Computed values

According to MACE-MPA-0 (machine-learned potential), CaCoNiP2 in I-4m2 has a lowest zone-center optical phonon frequency (negative if imaginary) of 130.6 cm^-1.
At the GFN1-xTB (tight binding) level, Ge4PbSi3 in P3m1 shows an electronic density of states near the Fermi level (within about 0.2 eV) of 0.133 states/eV per atom.
At the PET-MAD-S 1.6 (machine-learned potential) level, Mg3Au in P63/mmc shows an E_form of -0.4 eV/atom.
At the PBE level, Cu3Pd in Pm-3m (lattice parameters set to AuCu3 values) shows an average distance from each atom to its closest neighbor of 2.684 angstrom and a ⟨dNN⟩ (Pd site, 12-fold coordination) of 2.684 angstrom.
At the Stillinger-Weber (force field) level, Zn3SSeTe in P3m1 (+3% biaxial strain in the (11-20) plane, other dimensions held) shows an energy relative to the unstrained structure of 24.47 meV/atom and an average in-plane stress (tensile positive) of 4.980 GPa.
At the r2SCAN+rVV10 level, Hf2S3Se in P3m1 (on the lattice of Mo2S3Se) shows an electronic density of states near the Fermi level (within about 0.2 eV) of 0.340 states/eV per atom.
At the PET-OMat-S (machine-learned potential) level, AgPtTi2 in P4/mmm shows a bulk modulus B0 of 134 GPa.
At the AIREBO (force field) level, diamond (C) (under biaxial strain of +2% in the (001) plane) shows an energy relative to the unstrained structure of 15.90 meV/atom and an average in-plane stress (tensile positive) of 21.54 GPa.
According to vdW-DF-C09, CPbSiSn in R3m (remark: doubtful: it includes the strain energy of another functional's geometry) has an E_form of 0.2 eV/atom.
At the LDA level, AsIn5Sb4 in R3m ([0001] axis strained by +3%, remaining dimensions unchanged) shows an electronic density of states near the Fermi level (within about 0.2 eV) of 0.042 states/eV per atom.
At the PET-OMAD-S (machine-learned potential) level, HfVSi4 in Amm2 shows an E_form of -0.5 eV/atom.
At the PET-OMat-S (machine-learned potential) level, HgPb4SeTe4 in R3m (remark: without LO-TO splitting) shows a highest phonon wavenumber at q = 0 (without LO–TO splitting) of 123 cm^-1.
According to LAK, In2STe in Fmmm (under biaxial strain of +3% in the (010) plane) has a calculated band gap of 0.7 eV.
At the LAK level, AlC4SnTa6 in P-6m2 shows an electronic density of states near the Fermi level (within about 0.4 eV) of 0.319 states/eV per atom.
According to r2SCAN, Bi7GeZr4 in Pm has a volume per atom of 26 A^3/atom.
At the r2SCAN level, Ge2SSe3 in C2 (under biaxial strain of -2.4% in the (001) plane) shows a volume per atom of 27 A^3/atom.
According to r2SCAN, CuTa3 in Pm-3m has a volume per atom of 17 A^3/atom.
At the HSE06@PBE level, high quartz (O2Si) (under biaxial strain of +1.2% in the (0001) plane) shows a calculated Eg (direct) of 7.686 eV. In the lab, unstrained O2Si (P42/mnm) shows an optical gap of 8.75 eV (single crystal, 290 K, optical absorption threshold).
At the LDA level, Au3B2C2Mn in P-6m2 shows a density of 12.46 g/cc, an average distance from each atom to its closest neighbor of 2.012 angstrom, an a of 3.054 angstrom, a lattice constant c of 11.40 angstrom and a ⟨dNN⟩ (Au site, 6-fold coordination) of 2.424 angstrom.
According to SCAN, Ge2O6TiZr in I4mm has a harmonic mean of the directional hole effective masses of 0.681 m0.
At the MACE-MPA-0 (machine-learned potential) level, As2BaCoFe in I-4m2 shows a volume per atom of 20 A^3/atom.
At the SevenNet-0 (machine-learned potential) level, O4SiSn in P21 (remark: without LO-TO splitting) shows a highest phonon wavenumber at q = 0 (without LO–TO splitting) of 1110 cm^-1.
According to LAK, a sheet of Se2W has a calculated Eg (direct) of 1.628 eV.
At the PBE+U level, CaGeO6V2 in Cc shows a volume per atom of 13 A^3/atom.
According to PBE, Ge3Sc2Se3Te3 in C2/m (+0.8% [001] uniaxial strain) (remark: doubtful: the gap is so narrow that the bands may be inverted) has an electron effective mass of 0.60 m0.
According to MACE-MPA-0 (machine-learned potential), Ni2CuAl3 in P4mm (+2.4% uniaxial strain along [001]) has a volume per atom of 13 A^3/atom.
At the PBE+D3(BJ) level, AsCuZn in F-43m (under biaxial strain of +2% in the (001) plane) shows a calculated band gap of 0.0 eV.
At the PET-OMAD-S (machine-learned potential) level, Hg4S2SeTe in R3m shows a c44 of 11.97 GPa.
According to PBE+D3(BJ), HfPtS4 in P2/m has a volume per atom of 20 A^3/atom.
According to HSE06, matlockite-type SrFBr in P4/nmm (-1% uniaxial strain along [110]) has a calculated Eg (direct) of 6.303 eV.
At the r2SCAN level, Mg4As2O9 in P-3 (at 2 GPa) (remark: doubtful) shows a harmonic mean of the directional hole effective masses of 2.415 m0.
According to PBE, AuCu3-type In3Sc ([111] axis strained by -3.6%, remaining dimensions unchanged) (remark: doubtful) has a ⟨vF⟩ of 5.711 10⁵ m/s.